Formula, Space group, Case, Functional, Remark, Result, measured
Ti2Ge5C7, R3m, -, HSE06, -, calculated bandgap 1.46 eV, -
2H-WS2, P63/mmc, -, GFN1-xTB (tight binding), doubtful: it relaxed to a cell whose proportions differ from the given one's by over 8%, mean atomic volume 17.1 Å3/atom, volume 17.68 Å³/atom (diffraction)
BaBiO6P, No. 149, using the BaVBiO6 cell parameters, r²SCAN, -, calculated bandgap 1.12 eV, -
AgAlSnTe4, No. 82, -, r²SCAN, -, mean atomic volume 34.0 Å3/atom, -
SrAu2O2, I41/amd, -, PBEsol, -, direction-averaged hole mass mh (harmonic mean) 0.263 m0; max. Γ phonon freq. (computed cell) 554.7 cm^-1, -
Ba2GaPd3, No. 25, -, BEEF-vdW, -, E_form -0.64 eV atom⁻¹, -
NbRhPtZn, I-4m2, -, PBEsol, -, calculated bandgap 0.00 eV, -
CsRbAu2F8, Imm2, -, PET-MAD-S 1.6 (machine-learned potential), -, mean atomic volume 17.8 Å3/atom, -